Simulation summary

We ran MACE-MPA-0+D3(BJ) (machine-learned potential) on ordered PbTi0.5Hf0.5O3 in Amm2, No. 38 (under an applied pressure of 6 GPa) and found that its volume is 13 Å³/atom.

When ordered Hf0.5Zr0.25Ti0.25N in Cm, No. 8 (biaxial ε∥ = -0.8%, (001) plane) is calculated with PET-OMat-S (machine-learned potential), the energy relative to the unstrained cell is 2.214 meV/atom and the mean in-plane stress, positive in tension is -3.949 GPa.

When ordered Sr0.5Ca0.5O in R-3m, No. 166 is calculated with DFT (LDA), the volume is 15 Å³/atom.

When ordered ReS1.25Se0.25Te0.5 in P3m1, No. 156 (under an applied pressure of 2 GPa) is calculated with PBE+D3(BJ), the volume is 18 Å³/atom.

When Ag3Zn in Pm-3m, No. 221 is calculated with DFT (PBEsol), the volume is 16 Å³/atom.

We ran DFT (PBE) on AgSbSe2 in P4/mmm (+1.5% uniaxial strain along [110], other dimensions held) and found that its calculated band gap is 0.0 eV. As measured, unstrained AgSbSe2 (Fm-3m) has a band gap of 0.58 eV (298 K).

When RuPt in R-3m, No. 166 ((0001) in-plane biaxial strain of +1%, no out-of-plane cell relaxation) is calculated with LDA (VWN), the density of states within about 0.2 eV of the Fermi level is 1.436 states/eV per atom and the mean Fermi velocity is 4.326 10⁵ m/s.

When PbSnO3 in I4/m, No. 87 (biaxial ε∥ = -2%, (001) plane) is calculated with SevenNet-l3i5 (machine-learned potential), the volume is 17 Å³/atom. Measurements on unstrained PbSnO3 (Fd-3m) find a volume of 15.39 Å³/atom (diffraction).

We ran vdW-DF on Mo4CoPtNi2 in P4/mmm, No. 123 (remark: doubtful: it includes the strain energy of another functional's geometry) and found that its energy of formation is 0.0 eV/atom.

We ran PET-OMAD-S (machine-learned potential) on ordered AlAs0.5P0.5 in Imm2, No. 44 and found that its lowest optical phonon at the zone centre (negative if imaginary) is 100.2 cm⁻¹.

We ran MACE-MPA-0 (machine-learned potential) on HfZrAlN3 in P3m1 (remark: without LO-TO splitting) and found that its top optical phonon is 616 cm-1.

We ran DFT (PBEsol) on NaAgCl2 in P4/mmm, No. 123 and found that its elastic constant C13 is 26.74 GPa, its elastic constant C33 is 69.95 GPa, its elastic constant C44 is 9.74 GPa, its Poisson's ratio (Hill average) is 0.356, its longitudinal speed of sound in a polycrystal is 3.797 km/s and its transverse speed of sound in a polycrystal is 1.795 km/s.

When Ti3Ir3GeSi2 in P-62m, No. 189 is calculated with DFT (PBE), the energy of formation is -0.8 eV/atom.

When Li6TeO6 in R-3 (+1.2% biaxial strain in the (0001) plane) is calculated with HSE06@PBE, the calculated smallest direct gap is 5.070 eV.

We ran EAM (force field) on AuAg7 in Pmm2 and found that its bulk modulus is 106 GPa.

We ran DFT (PBE) on Cd6ZnSTe6 in Cm (+1% biaxial strain in the (100) plane, other dimensions held) and found that its mean electron mass is 0.07 m_e.